Formula & Symmetry & Theory & Remark & Result & measured \\
\hline
tetragonal CuAu$_{5}$ intermetallic & P4/mmm & r2SCAN & - & K$_{0}$ 155 GPa & - \\
ScHf2NbN4 & P2/m & r2SCAN & - & unscreened intraband plasma energy 6.23 eV; lowest principal unscreened plasma frequency 4.96 eV; first (lowest) plasmon energy 15.07 eV; plasmonic FOM (−Re ε/Im ε) at 633 nm 2.0; solar absorptance of an opaque sample 25 %; fraction of daylight transmitted by a 10-nm-thick film 49 % & - \\
orthorhombic Na$_{2}$CdCl$_{4}$ (sodium cadmium chloride) & Pbam & r2SCAN & - & Cd 4d PDOS per atom integrated over occupied states 10; DOS-weighted average of E − E$_{VBM}$ over occupied Cd 4d states -6.31 eV; Cl 3p PDOS per atom integrated over occupied states 5.7; DOS-weighted average of E − E$_{VBM}$ over occupied Cl 3p states -1.20 eV & - \\
tetragonal Fe$_{2}$PtCu intermetallic & I4/mmm & r2SCAN & - & 450 nm reflectance 51 %; 550 nm reflectance 62 %; 633 nm reflectance 64 %; 650 nm reflectance 64 % & - \\
orthorhombic Sm$_{2}$Al$_{3}$Ge$_{4}$ (samarium aluminum germanide) & Cmce & r2SCAN & - & DOS at E$_{F}$ 0.23 per eV per atom & - \\
monoclinic Hf$_{2}$ZrO (hafnium zirconium oxide) & Cc & r2SCAN & - & volume 17.4 A^3/atom & - \\
RbUTaS6 & P312 & r2SCAN+rVV10 & - & K$_{0}$ 24 GPa & - \\
orthorhombic CaAg$_{6}$Zn$_{6}$ intermetallic & Immm & r2SCAN & - & L* value 91; CIE a* 0.00; b* value 4; colour coordinate C* (CIELAB) 4 & - \\
trigonal Sc$_{2}$Ir$_{3}$Ga intermetallic & P$\bar{3}$m1 & r2SCAN & - & G-modulus 98.4 GPa; Young modulus 254 GPa; lateral contraction ratio ν 0.29; ρ 13.1 g/cm³; bulk modulus 200 GPa; universal anisotropy index A^U 0.03 & - \\
monoclinic AgSb$_{3}$S$_{6}$ & P2$_{1}$/m & r2SCAN & - & mean atoms-in-molecules (AIM) charge on Ag 0.54 e; mean atoms-in-molecules (AIM) charge on Sb 1.36 e; mean atoms-in-molecules (AIM) charge on S -0.77 e & - \\
hexagonal Zr$_{6}$IrSn$_{2}$ intermetallic & P$\bar{6}$2m & r2SCAN & - & mean atoms-in-molecules (AIM) charge on Zr 1.06 e; mean atoms-in-molecules (AIM) charge on Ir -2.80 e; mean atoms-in-molecules (AIM) charge on Sn -1.79 e & - \\
trigonal TlSnVBr$_{6}$ (thallium tin vanadium bromide) & P312 & r2SCAN+U+rVV10 & - & mean combined spin moment of each V atom and the polarization it induces 2 Bohr magnetons & - \\
orthorhombic Li$_{2}$Ba$_{2}$Cd intermetallic & Immm & r2SCAN & - & ΔH$_{f}$ -0.14 eV atom⁻¹ & - \\
monoclinic RbLiInBr$_{3}$ (rubidium lithium indium bromide) & P2$_{1}$/m & HSE06 & - & theoretical band gap E$_{g}$ 3.74 eV & - \\
Mn4Nb2O9 & Cc & r2SCAN+U & - & hole mass along the a-axis 4.8 m0; b-axis hole effective mass 16 m0 & - \\
tetragonal LaHfZrIr$_{2}$ intermetallic & I$\bar{4}$m2 & r2SCAN & - & volume 22.6 A^3/atom & - \\
tetragonal Ti$_{2}$CoIr$_{9}$ intermetallic & P4/mmm & r2SCAN & - & theoretical E$_{g}$ (with SOC) 0.00 eV & - \\
orthorhombic MgPdPtCu intermetallic & Pmmm & r2SCAN & metallic, and in good metals electrons carry most of the heat & B/G 3.13; compressional wave velocity 4.40 km s⁻¹; speed of sound (transverse waves) 2.08 km s⁻¹; average speed of sound 2.34 km s⁻¹; θ$_{D}$ 288 K; lower limit of lattice thermal conductivity 0.81 W/m-K & - \\
rhombohedral LiCa$_{2}$NpO$_{6}$ (lithium calcium neptunium oxide) & R3 & r2SCAN & - & ΔH$_{f}$ -2.90 eV atom⁻¹ & - \\
CrSi & P4/nmm & r2SCAN & - & volume 11.6 A^3/atom & CrSi (P213): volume 12.33 Å³/atom (diffraction) \\
triclinic Pd$_{2}$AsO$_{4}$ & P$\bar{1}$ & r2SCAN & - & total magnetic moment per atom 0.06 μB/atom & - \\
monoclinic Cs$_{2}$Rb$_{3}$TlCl$_{6}$ (cesium rubidium thallium chloride) & C2/m & r2SCAN+rVV10 & - & b-axis hole effective mass 6.2 m0; effective hole mass along a direction tilted 13° from the c axis 6.9 m0; effective mass of holes at 13° to the bc-plane normal 15 m0 & - \\
LaIrAl4 & Pmma & r2SCAN & - & density of states at the Fermi level with spin-orbit coupling 0.16 per eV per atom; cohesion energy calculated with SO coupling 4.85 eV atom⁻¹ & - \\
orthorhombic Fr$_{3}$AuSn$_{4}$ intermetallic & Pmmn & r2SCAN & - & first-neighbor distance r(Au–Sn) 2.81 Å; first-neighbor distance r(Fr–Au) 3.83 Å & - \\
rhombohedral CoHf$_{3}$Se$_{6}$ (cobalt hafnium selenide) & R$\bar{3}$ & r2SCAN & - & G-modulus 41.0 GPa; Young modulus 100 GPa; lateral contraction ratio ν 0.22; ρ 8.03 g/cm³; bulk modulus 58.8 GPa; universal anisotropy index A^U 0.41 & - \\
Gd2BiI2 & P-3m1 & r2SCAN+rVV10 & - & first-neighbor distance r(Gd–Bi) 3.09 Å; first-neighbor distance r(Gd–I) 3.18 Å & - \\
AlIrO4 & Cmmm & r2SCAN & - & ΔH$_{f}$ -1.84 eV atom⁻¹ & - \\
tetragonal V$_{3}$CrMn$_{4}$ intermetallic & P4/mmm & r2SCAN & - & unscreened intraband plasma energy 4.41 eV; lowest principal unscreened plasma frequency 4.32 eV; first (lowest) plasmon energy 15.40 eV; solar absorptance of an opaque sample 47 %; fraction of daylight transmitted by a 10-nm-thick film 27 %; width of the hyperbolic region 0.00 eV & - \\
tetragonal Yb$_{2}$Pd$_{3}$AuSi$_{4}$ (ytterbium palladium gold silicide) & P$\bar{4}$m2 & r2SCAN & - & mean atoms-in-molecules (AIM) basin volume for Yb 15.6 Å^3; mean atoms-in-molecules (AIM) basin volume for Pd 19.1 Å^3; mean atoms-in-molecules (AIM) basin volume for Au 21.8 Å^3; mean atoms-in-molecules (AIM) basin volume for Si 15.7 Å^3 & - \\
monoclinic CsCu(SO$_{4}$)$_{2}$ & C2/m & r2SCAN shifted to the HSE06 gap & - & refractive index (589 nm, 22° from c) 2.47; index of refraction at 14° to the a-axis for a wavelength of 589 nm 2.86; index of refraction at 6° to the b-axis for a wavelength of 589 nm 3.69 & - \\
3R-TaSe$_{2}$ & R3m & r2SCAN+rVV10 & - & B/G 1.59; compressional wave velocity 3.22 km s⁻¹; speed of sound (transverse waves) 1.88 km s⁻¹; average speed of sound 2.09 km s⁻¹; θ$_{D}$ 221 K; lower limit of lattice thermal conductivity 0.49 W/m-K & TaSe2 (1T, commensurate CDW (star-of-David), triclinic AC stacking, P-1): Debye temperature 206 K (single crystal, calorimetric, specific heat) \\
tetragonal CdIn$_{2}$Se$_{4}$ (cadmium indium selenide) & P$\bar{4}$2m & r2SCAN + SOC & - & spin splitting ΔE$_{VB}$ 0.00 meV; valence-band spin-splitting coefficient α 0.06 eV Å; spin splitting Δ$_{CB}$ 0.00 meV & - \\